Simulation summary

Compound, Symmetry, Case, Functional, Remark, Result, experiment
SrZn2N2, P-3m1, "(11-20)-oriented surface, 5.4 Å slab", DFT-PBE, doubtful: the gap is so narrow that the bands may be crossed or inverted, calculated band gap 0.04 eV, bulk SrZn2N2 (P-3m1): band gap 1.6 eV (powder)
In2AlNSb2, P3m1, "neutral vacant indium site (4-fold site), supercell size: 24 atoms, reference: pure elements", DFT (LDA), doubtful: it includes the strain energy of another functional's geometry, E_form 0.87 eV, -
RuFeCoSi, F-43m, "(110) surface, 8.0 Å film", DFT (LDA), -, average nearest-neighbour interatomic distance 2.391 Å; distance between the top and bottom atomic planes of the slab 6.134 Å; closest atom–atom distance 2.322 Å, -
HfSTe, -, "vanadium on the hafnium site in a sheet, +2% in-plane biaxial strain, 25% V doping", DFT (LDA), "doubtful: the moment doesn't fit the electron count, so bands are partly filled on this k-mesh", cell spin magnetic moment 1.25 μB; highest spin magnetic moment among all atomic sites 1.636 μB, -